Simulation summary

formula; symmetry; experimental value; method; electron effective mass [m0]
beta-bismuth(I) iodide; -; electron mass 0.15 m_e (2.6e+18 carriers per cm³, in the basal plane, Shubnikov-de Haas cyclotron mass); r²SCAN+rVV10; 0.22
C6H8BaO10S2; P-1; -; r²SCAN+rVV10; 27.00
Fe(SO4)2; P1; -; r²SCAN+U; 14.00
La2CoScO6; Fm-3m; -; r²SCAN+U; 0.98
C3H4N4; P21/c; -; r²SCAN+rVV10; 4.80
Cu3FeO6; Cmmm; -; r²SCAN+U; 1.30
antimony(III) oxide fluoride; P21/c; -; r²SCAN+rVV10; 0.84
K2CaMnI6; R-3; -; r²SCAN+U+rVV10; 6.20
CsAgCo2Cl8; P1; -; r²SCAN+U+rVV10; 18.00
Ga5As3Se3; Pmm2; -; r²SCAN+rVV10; 0.12
YMnInSe3; P21/m; -; r²SCAN+rVV10; 1.00
Gd2MoO6; C2/c; -; r2SCAN meta-GGA; 12.00
ordered Ta0.5Nb0.5O2; I41md; -; r2SCAN meta-GGA; 1.50
NaGdSe2; R-3m; -; r²SCAN+rVV10; 0.62
cesium monosilicide; I41/acd; -; r2SCAN meta-GGA; 0.72
SrEuMgWO6; F-43m; -; r2SCAN meta-GGA; 1.40